Calculated properties

According to revPBE+D3, FeGe(OH)6 (P1) (remark: D3 may have made this false) has a formation energy of -1.1 eV per atom.

According to r2SCAN+D3, SrIn₂As₂ (P6₃/mmc, no. 194) has a formation energy of -0.8 eV per atom.

According to r2SCAN+D4, Tl₂SnS₃ (C2/m, no. 12) has a formation energy of -0.5 eV per atom.

According to revTPSS, fluorite-type CoSi2 (Fm-3m) has a formation energy of -0.5 eV per atom. When CoSi2 (Fm-3m) is measured, the formation enthalpy is -102.9 kJ/mol.

At the HSE06+D3 level, BeAl₆O₁₀ (P2₁/c, no. 14) shows a formation energy of -3.2 eV per atom. In experiments on BeAl6O10 (phase not stated), the formation enthalpy is -1344.9 kcal/mol (298 K).

According to r2SCAN, YB₆ (Pm3̄m, no. 221) has a formation energy of -0.5 eV per atom.

According to PET-OMATPES (a learned potential that was trained on r2SCAN), at its own relaxed structure and not DFT's, hexagonal P₄O₁₀ has a formation energy of -2.1 eV per atom. When it is measured, the formation enthalpy is -2984 kJ/mol (hexagonal, single crystal, 298.15 K, relative to white phosphorus).

At the revPBE+D3 level, Sr₂Si₅N₈ (Pmn2₁, no. 31) shows a formation energy of -1.3 eV per atom.

At the AM05 level, Cu₂MnIn (Fm3̄m, no. 225) shows a formation energy of 0.1 eV per atom.

At the B3LYP level, Sr₅Nb₄O₁₅ (P3̄c1, no. 165) shows a formation energy of -3.2 eV per atom.

According to r2SCAN+D3, alpha-Fe₂SiO₄ (remark: D3 may have made this false) has a formation energy of -2.0 eV per atom. In experiments on it, the formation enthalpy is -1479.4 kJ/mol (298.15 K).

According to r2SCAN, FeBr2 (P-3m1) has a formation energy of -0.7 eV per atom. Experiment gives it a formation enthalpy of -244.7 kJ/mol, or -0.8455 eV/atom (powder, 298.15 K, solution calorimetry in aqueous KBr and Br2).